Simulation summary

Compound; Symmetry; Case; experiment; Method; Remark; Volume [Å³/atom]
RhSr2O4; I4/mmm, tetragonal; -; -; DFT (PBE); -; 14.0
Bi2NbTa; Imm2, orthorhombic; -; -; PET-MAD-S 1.6 (machine-learned potential); -; 22.9
Hf2S3Se; P3m1, trigonal; under 8 GPa pressure; -; PBE+D3(BJ); -; 19.4
3C-SiC; F-43m; -2.4% uniaxial strain along [001]; unstrained SiC (F-43m): volume = 10.35 Å³/atom (diffraction); MACE-MPA-0 (machine-learned potential); -; 10.5
CuBr; Pa-3; -; CuBr (F-43m): volume = 23.03 Å³/atom (diffraction); PET-OMAD-S (machine-learned potential); -; 19.4
Ga4Sb3P; P-43m, cubic; -; -; r²SCAN+D3(BJ); -; 26.1
Ca2BaSb2; Cmc2_1, orthorhombic; -; -; DFT (PBEsol); -; 35.1
HfTi3O8; Cm; -2.4% biaxial strain in the (001) plane; -; DFT (PBEsol); -; 12.1
TiMgO3; P4mm, tetragonal; -; TiMgO3 (R-3): volume = 10.25 Å³/atom (diffraction); MACE-MPA-0+D3(BJ) (machine-learned potential); -; 12.6
TaVSe5; I4mm; at 1.5 GPa; -; DFT (PBEsol); -; 35.0
NiHfSi; F-43m, cubic; -; -; PET-OMat-S+D3(BJ) (machine-learned potential); -; 15.6
Pt4GeSi; P-6m2, hexagonal; -; -; PET-OMat-S (machine-learned potential); -; 15.6
NaLiO; I4/mmm, tetragonal; -; -; DFT (PBE); -; 14.8
Ni5Pt; Cmmm, orthorhombic; collinear AFM, moments changing sign from one (100) plane to the next; -; DFT (PBE); doubtful: the run may have ended in a false, metastable or unconverged electronic or spin state; 11.7
AlGaB2N4; Cm, monoclinic; uniaxially strained by -3% along [001]; -; DFT (PBEsol); -; 8.1
Si7C4Ge3; R3m; at 0.5 GPa; -; DFT-LDA; -; 13.5
Ti2SrBaO6; Fm-3m, cubic; biaxially strained by -4.5% in the (001) plane; -; rigid-ion Morse (force field); -; 12.0
Pt6FeMn; P4/mmm, tetragonal; -; -; r2SCAN meta-GGA; -; 14.9
VYO2Se2; P-4m2, tetragonal; -; -; MACE-MPA-0 (machine-learned potential); doubtful: it relaxed to a cell whose proportions differ from the given one's by over 8%; 23.1
Mg4CaBaP4; P2/m, monoclinic; -; -; r2SCAN meta-GGA; -; 23.4
GeSb2S2Te2; R3m, rhombohedral; -; -; rVV10; -; 28.3
Cu2Au; Fm-3m, cubic; -; -; DFT (PBE); -; 17.3
rock salt YSb; -; -; volume = 29.28 Å³/atom (diffraction); DFT (PBEsol); -; 28.5
W2MoCrN4; P-3m1; -; -; DFT-LDA; doubtful; 9.4
ZrHfSr2O6; P4/mcc, tetragonal; biaxially strained by +0.75% in the (001) plane; -; DFT (PBE); -; 14.2
ZrCr2N3; I4/mmm; -; -; r2SCAN meta-GGA; not the ground state; 10.2
T′-Pr2CuO4; I4/mmm; +1% biaxial strain in the (001) plane; unstrained Pr2CuO4 (I4/mmm): volume = 13.69 Å³/atom (diffraction); DFT (PBE); -; 13.6
AlGaSc2O6; P-6m2, hexagonal; biaxially strained by -2.4% in the (0001) plane; -; DFT (PBEsol); -; 10.4
CsCl-type LiAu; Pm-3m, cubic; -; -; DFT (PBEsol); -; 14.6
Cr2CuS4; Fd-3m, cubic; under 1.5 GPa pressure; Cr2CuS4 (Fd-3m) at ambient pressure: volume = 16.88 Å³/atom (diffraction); DFT (PBEsol); -; 16.1
TiZrPb2O6; P4mm, tetragonal; -; -; DFT (PBEsol); -; 13.5
Cd3Sb2; Pn-3m, cubic; -; -; DFT (PBEsol); -; 30.2